compound & symmetry & system & theory & remark & result & observed \\
\hline
PdNi & - & (11-20) film, about 8 Å thick & GAM & - & near-Fermi-level density of states (DOS, window half-width ≈ 0.2 eV) 1.675 states/eV per atom; spin polarisation near the Fermi level -80.15 %; maximum local spin moment 0.874 μ_B & - \\
SrMg2Zn2(1 0 0) surface & I4/mmm & 8.8 Å thick film & HSE06 & - & near-Fermi-level density of states (DOS, window half-width ≈ 0.2 eV) 0.628 states/eV per atom & - \\
ZrCu2Ga(1 1 0) surface & Fm-3m & 6.5 Å thick film & r2SCAN & - & near-Fermi-level density of states (DOS, window half-width ≈ 0.2 eV) 0.564 states/eV per atom & - \\
ThAu2In & Fm-3m & - & r2SCAN+SOC & doubtful & near-Fermi-level density of states (DOS, window half-width ≈ 0.2 eV) 0.420 states/eV per atom; mean Fermi velocity ⟨vF⟩ 8.648 10⁵ m/s & - \\
ZrIr6Al5 & Cmmm & (010) surface, 6.3 Å film & LDA & - & near-Fermi-level density of states (DOS, window half-width ≈ 0.2 eV) 0.783 states/eV per atom & - \\
Y2Pd2In(1 0 0) surface & P4/mbm & 11.5 Å thick film & r2SCAN & - & near-Fermi-level density of states (DOS, window half-width ≈ 0.2 eV) 0.562 states/eV per atom & - \\
L12 Pt3Sn & Pm-3m & - & mTASK & - & near-Fermi-level density of states (DOS, window half-width ≈ 0.2 eV) 0.262 states/eV per atom; mean Fermi velocity ⟨vF⟩ 3.388 10⁵ m/s & - \\
ScS(10-10) surface & P63/mmc & 12.3 Å thick film & rev-vdW-DF2 & - & near-Fermi-level density of states (DOS, window half-width ≈ 0.2 eV) 0.650 states/eV per atom & - \\
NbCo2Al3(1 1 0) surface & P4/mmm & 8.0 Å thick film & MS-PBEl & - & near-Fermi-level density of states (DOS, window half-width ≈ 0.2 eV) 0.796 states/eV per atom & - \\
CoPtPdNi(1 0 0) surface & I-4m2 & 5.6 Å thick film & SOGGA & - & near-Fermi-level density of states (DOS, window half-width ≈ 0.2 eV) 1.442 states/eV per atom; maximum local spin moment 2.095 μ_B & - \\
TmMn2Ge2 & I4/mmm & - & LDA (VWN) & doubtful & near-Fermi-level density of states (DOS, window half-width ≈ 0.2 eV) 3.633 states/eV per atom; spin polarisation near the Fermi level 78.90 %; maximum local spin moment 1.890 μ_B & ordered moment = 6.63 μB (polycrystal, for Tm, 2 K, neutron powder diffraction) \\
TiAg & - & (101) slab, ~14 Å thick, outermost Ag replaced by Au & HSE06 & - & near-Fermi-level density of states (DOS, window half-width ≈ 0.2 eV) 0.451 states/eV per atom & - \\
L12 PtNi3(1 1 1) surface & - & 6.2 Å thick film & PBEsol & - & near-Fermi-level density of states (DOS, window half-width ≈ 0.2 eV) 1.844 states/eV per atom; spin polarisation near the Fermi level -70.53 %; maximum local spin moment 0.791 μ_B; magnetocrystalline anisotropy energy E_MCA (positive favors an easy axis) 0.213 meV atom⁻¹; areal magnetocrystalline anisotropy energy density of the film (easy axis positive) 1.823 mJ/m²; orbital part of the moment on the most strongly magnetic element 0.034 μ_B & - \\
TiRu2Ni3Al4 & - & (110) slab, ca. 8 Å thick & HSE12s & - & near-Fermi-level density of states (DOS, window half-width ≈ 0.2 eV) 0.318 states/eV per atom & - \\
TaW2Mo & P4mm & - & SG4 & - & near-Fermi-level density of states (DOS, window half-width ≈ 0.2 eV) 0.411 states/eV per atom; mean Fermi velocity ⟨vF⟩ 7.394 10⁵ m/s & - \\
Nb2V3Al(10-10) surface & P63/mmc & 8.4 Å thick film & r2SCAN+rVV10 & - & near-Fermi-level density of states (DOS, window half-width ≈ 0.2 eV) 1.133 states/eV per atom & - \\